First-principles data

lutetium monosilicide (LuSi) (space group Cmcm, orthorhombic) by GGA-PBEsol (remark: without LO-TO splitting) -> top zone-centre optical mode 372 cm^-1
NaZnP (space group P4/nmm, tetragonal) by GGA-PBEsol (remark: without LO-TO splitting) -> top zone-centre optical mode 296 cm^-1
LiNbBr₃ (space group P6₃/mmc, hexagonal) by SevenNet-l3i5 (machine-learned potential) (remark: doubtful: it relaxed to a cell whose proportions differ from the given one's by over 8%; without LO-TO splitting) -> top zone-centre optical mode 384 cm^-1
3R-MoS2 (space group R3m), +2.4% uniaxial strain along [11-20] by GFN1-xTB (tight binding) (remark: doubtful: it relaxed to a cell whose proportions differ from the given one's by over 8%; without LO-TO splitting) -> top zone-centre optical mode 398 cm^-1; vs measured: unstrained MoS2 (P63/mmc): highest zone-centre phonon = 470 cm⁻¹ (300 K, infrared reflectivity)
zinc-blende aluminium antimonide, +0.8% [110] uniaxial strain by GGA-PBE (remark: without LO-TO splitting) -> top zone-centre optical mode 305 cm^-1; vs measured: unstrained AlSb (F-43m): highest zone-centre phonon = 319 cm⁻¹ (infrared reststrahlen reflectivity)
Ir₂Si (space group P6₃/mmc, hexagonal) by MACE-MPA-0 (machine-learned potential) (remark: without LO-TO splitting) -> top zone-centre optical mode 319 cm^-1
Mg₃SeTe₂ (space group P6₃mc, hexagonal) by GGA-PBE (remark: without LO-TO splitting) -> top zone-centre optical mode 305 cm^-1
Sc₂LuAlO₆ (space group R3, rhombohedral) by r²SCAN (remark: without LO-TO splitting) -> top zone-centre optical mode 662 cm^-1